Calculated properties

| Crystal | Symmetry | System | Method | Remark | Result | experimental value |
|---|---|---|---|---|---|---|
| ordered W₀.₇₅Mo₀.₂₅ | No. 10 | under uniaxial strain of -1.5% in the [100] direction | GGA-PBEsol | - | density of electronic states g(E) within roughly 0.2 eV on either side of the Fermi level 0.499 states/eV per atom; tension-positive uniaxial stress -5.721 GPa | - |
| Sr₄HgCdGe₂ | No. 166 | at a pressure of 4 GPa | HSE06 hybrid DFT | - | calculated band gap Eg 0.00 eV | - |
| IrNiSi₂ | No. 99 | - | GGA-PBE | - | density of electronic states g(E) within roughly 0.2 eV on either side of the Fermi level 0.402 states/eV per atom; mean Fermi speed 4.371 10⁵ m/s | - |
| zinc-blende InAs | F-43m | -1% biaxial strain in the (001) plane | GGA-PBEsol | - | crystal density 5.636 g/cm3; mean nearest-neighbour (NN) spacing 2.628 Å; shortest In–X distance (X in the first shell) 2.628 Å; maximum first-shell bond length around indium 2.628 Å; ε⊥ (normal to the (001) plane) 1.128 % | unstrained InAs (F-43m): density = 5.7 g/cm³ |
| YScO3 | I4/mcm | - | WC | doubtful: it includes the strain energy of another functional's geometry | total-energy difference E − E_R3̄c 96.26 meV per atom | - |
| B2 CoAl | Pm-3m | -0.5% biaxial strain in the (110) plane | GGA-PBEsol | - | calculated band gap Eg 0.00 eV | unstrained CoAl (Pm-3m): band gap = 0 eV (metallic, no gap) |
| SbO2 | P42/mnm | - | GGA-PBEsol | - | volume 13.6 Å^3/atom | SbO2 (Pna21): volume = 12.83 Å³/atom (diffraction) |
| ordered Si₂.₅Sn₀.₅C₂ | No. 160 | at a pressure of 10 GPa | GFN1-xTB (tight binding) | - | calculated band gap Eg 0.00 eV | - |